Calculated properties

Crystal  Space group  System  Theory  Remark  Result
ZnSr₂P₂  Cmc2₁  non-spin-polarized  HSEsol  -  calculated band gap 1.47 eV
Al₂Fe₅Ge  I4/mmm  -  r2SCAN  -  formation energy -0.13 eV/atom
Ti5VC3  C2/m  -  r2SCAN  -  calculated band gap 0.00 eV
W₂SrO₆  C2/m  -  HSE06  -  calculated least direct gap 2.62 eV; calculated band gap with spin-orbit coupling 2.55 eV; density 7.27 g/cm³; energy above competing phases 50 meV/atom
Ba2MnTiO6  R-3m  -  r2SCAN  -  formation energy -3.00 eV/atom
Hf₄SiN₃  P6₃/mmc  (101̄2)-oriented surface  r2SCAN  -  surface energy 2.07 J/m2
PdMgY₄  F4̄3m  (110)-oriented surface  r2SCAN  -  surface energy 1.10 J/m2
MgB7  Imma  interstitial Al  r2SCAN, against HSE06's band edges  -  defect's deepest level, from the nearer band edge 0.78 eV
Cd₂CsCl₅  Cmcm  -  a hybrid's calculation of manganese's light (HSE06 ΔSCF on r2SCAN+U's structure, scaled to measurement)  -  energy of Mn²⁺'s emission 1.796 eV
GaAcN  P4/nmm  -  r2SCAN  -  volume 20.1 Å³/atom
ordered PbTe₀.₂S₀.₈  R3̄m  (101̄7)-oriented surface  r2SCAN+rVV10  -  surface energy 0.41 J/m2
Ga₃CuEr₃  C2/m  (201̄)-oriented surface  r2SCAN  on (20−1), C next to Er, H to Er and Ga  barrier to splitting adsorbed CH4 in r2SCAN 1.07 eV; barrier to splitting gaseous CH4 in r2SCAN 0.867 eV; energy of CH4's fragments side by side in r2SCAN 0.13 eV; transition-state energy for splitting CH4 in r2SCAN 0.87 eV
BiIrS  P213  -  HSE06  -  calculated band gap 1.41 eV
OsGd₂  Pnma  -  r2SCAN+rVV10  the magnetic order is undecided  largest atomic moment 7.13 μB; magnetisation 2.37 T; size of the spin polarisation at Fermi level 32 %; lead of parallel spins over the best other order 4 meV per magnetic atom
YRu3Si2  P6/mmm  -  PBEsol  -  formation energy -0.68 eV/atom
1T-MnLi₂O₂  -  -  r2SCAN  -  bulk modulus 116 GPa
NiLiSb  F4̄3m  -  r2SCAN  -  density 6.15 g/cm³; energy above competing phases 83 meV/atom; cohesive energy 3.27 eV/atom; states at Fermi level 0.55 per eV per atom
CdZn4Te4S  Imm2  interstitial Ag  r2SCAN+rVV10  may include the filling of a band  binding energy of one added Ag atom -2.31 eV
LiSbSe2  C2/c  -  r2SCAN+rVV10  -  volume 23.5 Å³/atom
InSmS₃  Pmc2₁  -  HSE06  4f moments left out  magnetic moment 0.00 μB/atom
Mo₆YGd₃O₂₄  P1  -  r2SCAN  -  calculated band gap 3.63 eV
ordered Mg₀.₂₅Hg₀.₅Cd₀.₂₅Te  I4̄2m  (001)-oriented surface  r2SCAN+rVV10  -  ionization potential 5.63 eV
OsMo₅Nb₆  Immm  (112)-oriented surface  r2SCAN  -  surface energy 3.11 J/m2
LaSbS3  P21/c  -  DD-r2SCANH with spin-orbit coupling  -  calculated band gap 2.75 eV